Task: estimate the PBE result for ordered ZnS₀.₅Se₀.₅ (space group P4̄m2, #115).
Answer: a 3.954 Å, lattice constant c 5.588 Å, crystal density 4.596 g/cm^3, avg. NN distance r_NN 2.400 Å, shortest bond length from Se to its first coordination sphere 2.464 Å and first-shell Se bond distance (max.) 2.464 Å

Q: What does PBEsol give for Ge₆STe₅ (space group P1, #1) (+0.5% biaxial strain parallel to (001))?
A: The first-shell Ge bond distance (max.) is 3.205 Å.

Q: What does PBEsol give for Ta5Nb (space group P2/m) (+1.2% uniaxial strain along [001])?
A: The V/N is 18 Å3/atom.

Q: What does r²SCAN+D3(BJ) give for PbF₄ (space group I4/mmm, #139) (external pressure of 2 GPa) (remark: doubtful)?
A: The calculated E_g is 2.6 eV.

Q: What does r2SCAN give for AuTe2I (space group Pmma) (+3% biaxial strain in the (010) plane)?
A: The V/N is 33 Å3/atom.
When unstrained AuTe2I (Pmma) is measured, the volume is 30.24 Å³/atom (diffraction).

Task: estimate the MACE-MPA-0 (machine-learned potential) result for Ba₂In₂O₅ (space group Pmm2, #25).
Answer: ΔE (vs. Ima2 phase) 59.41 meV/atom

Q: What does r2SCAN give for HfNbTi₂O₈ (space group Pmmm, #47) (external pressure of 4 GPa)?
A: The first-shell Hf bond distance (max.) is 2.060 Å and the relative volume variation is -1.627 %.

Q: What does PBE+U give for Na₄Ti₃Mn₂O₁₂ (space group P3̄, #147)?
A: The V/N is 11 Å3/atom.

Q: What does PBE+U give for Mg₂Mn₉ZnO₁₆ (space group C2, #5)?
A: The net magnetic moment μ is 0.2 Bohr magnetons per atom.

Q: What does PBE give for PbTaCSn (space group P3m1, #156)?
A: The DOS within ~0.2 eV of E_F is 0.627 states/eV per atom and the mean Fermi velocity ⟨v_F⟩ is 4.382 10⁵ m/s.

Q: What does PBEsol give for CuAl (space group Pm3̄m, #221) (in the unit cell of NiAl)?
A: The DOS within ~0.2 eV of E_F is 0.273 states/eV per atom and the mean Fermi velocity ⟨v_F⟩ is 8.836 10⁵ m/s.

Q: What does PBE+U give for K₃FeCo₂F₉ (space group P6₃/mmc, #194)?
A: The V/N is 15 Å3/atom.